Calculated properties

Task: estimate the rVV10 result for CdI2-type HfS₂ (under an applied pressure of 8 GPa).
Answer: volume 19.8 Å³ per atom

Task: estimate the PBEsol result for YAgSn₂S₄ (P2/m, no. 10) (ε_[001] = +1%, uniaxial).
Answer: energy relative to the unstrained cell 0.478 meV/atom and uniaxial stress, positive in tension 0.696 GPa

Task: estimate the optB88-vdW result for ZnCdHg₂S₄ (I4̄, no. 82).
Answer: shear modulus (Hill average) 16.48 GPa, Young's modulus (Hill average) 45.07 GPa, highest zone-centre vibration of the computed cell 287.9 cm⁻¹, energy of mixing from CdHgS2 and ZnHgS2 in the I-42d structure 2.549 meV/atom, Poisson's ratio (Hill average) 0.368 and longitudinal speed of sound in a polycrystal 3.667 km/s

Task: estimate the PBEsol result for HfTiNbPd (P4mm, no. 99).
Answer: resistivity at 300 K 23.6 μΩ cm

Q: What does DD-r2SCANH give for ordered Mg₀.₅Zn₀.₅Se (P4̄m2, no. 115) ([100]–[001] shear strain: +0.75%)?
A: The computed smallest direct gap is 3.407 eV.

Q: What does v2-sregTM give for V₂Zn₅In (C222, no. 21)?
A: The net magnetic moment is 0.62 μB per atom.

Task: estimate the vdW-DF3-opt2 result for BaCaZnBi₂ (Cmc2₁, no. 36).
Answer: volume 32.5 Å³ per atom

Task: estimate the MACE-MPA-0 (machine-learned potential) result for TaW₂N₃ (P6₃mc, no. 186).
Answer: lowest optical phonon at the zone centre (negative if imaginary) 30.70 cm⁻¹

Task: estimate the r2SCAN+D3(BJ) result for TeSe₃O₈ (Ama2, no. 40) (ε_[010] = -1%, uniaxial).
Answer: volume 15.0 Å³ per atom

Task: estimate the PBEsol+SOC result for Eu₂Rh₄AsP₃ (Amm2, no. 38).
Answer: net magnetic moment 1.33 μB per atom

Q: What does r²SCAN give for Ca₃YLu₂Ni₆ (Cmmm, no. 65)?
A: The density is 6.650 g/cm³, the mean distance to the nearest neighbour is 2.823 Å, the lattice constant a is 4.739 Å, the lattice constant b is 14.24 Å, the lattice constant c is 6.743 Å and the mean distance from the Ni site to its 14 nearest neighbours is 3.106 Å.

Task: estimate the HSE06 result for BeCdZnS3 (Cm).
Answer: lattice constant a 6.566 Å, lattice constant b 3.791 Å, lattice constant c 9.503 Å, density 3.974 g/cm³, mean distance to the nearest neighbour 2.254 Å and mean distance from Zn to its 4 nearest neighbours 2.333 Å

Task: estimate the HSE06 result for InGaN2 (I-42d) (+0.5% biaxial strain in the (001) plane).
Answer: computed smallest direct gap 1.455 eV
As measured, In0.5Ga0.5N (alloy, wurtzite, P63mc) has a band gap of 1.75 eV (film, 295 K, optical absorption).

Q: What does r²SCAN give for Zn₃AsCl₂I (Pm, no. 6)?
A: The static dielectric constant is 9.0.

Q: What does PBEsol give for AuZn₂Ga (R3m, no. 160)?
A: The computed band gap is 0.00 eV.

Task: estimate the r²SCAN result for ZnC₄H₄S₄ (C2, no. 5).
Answer: static dielectric constant 4.5

Task: estimate the PBEsol result for Na₂GeSeTe (P2₁/m, no. 11).
Answer: formation energy -0.64 eV per atom

Q: What does PBEsol give for BaLaH₅ (C2/c, no. 15) (remark: without LO-TO splitting)?
A: The highest zone-center phonon frequency is 1165 cm⁻¹.

Task: estimate the PBEsol result for Sc₄RhIn (P4/mmm, no. 123).
Answer: formation energy -0.46 eV per atom

Task: estimate the r2SCAN+D3(BJ) result for Zn₆Te₅S (Cm, no. 8) (ε_biax = -1% in the (001) plane).
Answer: longest distance from Te to its first shell of neighbours 2.829 Å and strain normal to the (001) plane 0.649 %

Task: estimate the revPBE0 result for FrLuTe₂ (P6₃/mmc, no. 194).
Answer: computed smallest direct gap 3.062 eV

Task: estimate the r²SCAN result for AlGa₂SbO₇ (Cm, no. 8).
Answer: density 5.087 g/cm³, mean distance to the nearest neighbour 1.844 Å, lattice constant a 6.467 Å, lattice constant b 8.289 Å, lattice constant c 5.193 Å and β of the conventional cell 110.2 °

Task: estimate the HSE06 result for BaZnTe₂O₇ (Ama2, no. 40) (under biaxial strain of -3% in the (001) plane, other dimensions fixed).
Answer: mean distance to the nearest neighbour 1.967 Å, shortest distance from Ba to its first shell of neighbours 2.740 Å and longest distance from Ba to its first shell of neighbours 2.922 Å

Task: estimate the HSE06 result for La2NiP2 (I4/mmm) (+3% biaxial strain in the (100) plane, other dimensions held).
Answer: computed band gap 0.00 eV